Calculated properties

## YSnF7 (P2_1, no. 4)
rev-vdW-DF2 results
volume per atom: 15 Å^3/atom
measured: volume = 14.43 Å³/atom (293 K, diffraction)

## La22YThOTe46 (P1, no. 1)
DFT-r2SCAN results
volume per atom: 33 Å^3/atom

## NaPaO3 (R3c, no. 161)
DFT-r2SCAN results
volume per atom: 15 Å^3/atom

## SrFe2O4 (I422, no. 97)
r2SCAN+U results
volume per atom: 14 Å^3/atom
measured: SrFe2O4 (P21/c): volume = 14.32 Å³/atom (diffraction)

## RbTlLaYSe4 (P2/m)
r2SCAN+rVV10 results
volume per atom: 31 Å^3/atom

## SiC (Pbam)
DFT-r2SCAN results
volume per atom: 11 Å^3/atom
measured: SiC (R3m): volume = 10.35 Å³/atom (diffraction)

## Pt35SiS36 (Pmm2)
r2SCANh results
volume per atom: 19 Å^3/atom

## SrCaNi2B2N2 (P21/m)
r2SCAN+rVV10 results
volume per atom: 12 Å^3/atom

## Mg2Ta2C3 (R-3m, no. 166)
DFT (LDA) results
volume per atom: 13 Å^3/atom

## Zr2N2Te (Immm, no. 71)
DFT-r2SCAN results
volume per atom: 20 Å^3/atom

## Mn3Ir3Pd2 (P4mm, no. 99)
DFT-r2SCAN results
volume per atom: 14 Å^3/atom

## CoRhGe2 (P2_1/c, no. 14)
DFT-r2SCAN results
volume per atom: 14 Å^3/atom

## Fe3CoB4 (Pmm2, no. 25)
DFT-r2SCAN results
volume per atom: 8 Å^3/atom

## Na2SrV4O12 (P4/nbm, no. 125)
DFT-HSE06 results
volume per atom: 15 Å^3/atom
measured: volume = 14.77 Å³/atom (diffraction)

## Ti2HgO (R-3m, no. 166)
DFT-r2SCAN results
volume per atom: 14 Å^3/atom

## KCa23Zr3TaO32 (Cm)
r2SCAN0 results
volume per atom: 14 Å^3/atom

## SnAs7 (R-3m, no. 166)
r2SCAN+rVV10 results
volume per atom: 23 Å^3/atom

## Cu15B16HSe31S (P1, no. 1)
r2SCANh results
volume per atom: 17 Å^3/atom

## TiPt6Sb (R-3m, no. 166)
DFT-r2SCAN results
volume per atom: 16 Å^3/atom

## Be2NF (P-4m2, no. 115)
r2SCAN+rVV10 results
volume per atom: 8 Å^3/atom

## Ca5Mg4N6 (P2_1/c, no. 14)
DFT-r2SCAN results
volume per atom: 15 Å^3/atom

## La6Cu7GaO14 (R-3, no. 148)
DFT-PBEsol results
volume per atom: 17 Å^3/atom

## CsRbZn8Sb2Te6O32 (P-1, no. 2)
DFT-r2SCAN results
volume per atom: 14 Å^3/atom

## Ag2MnTeO6 (P-31c)
r2SCAN+U results
volume per atom: 13 Å^3/atom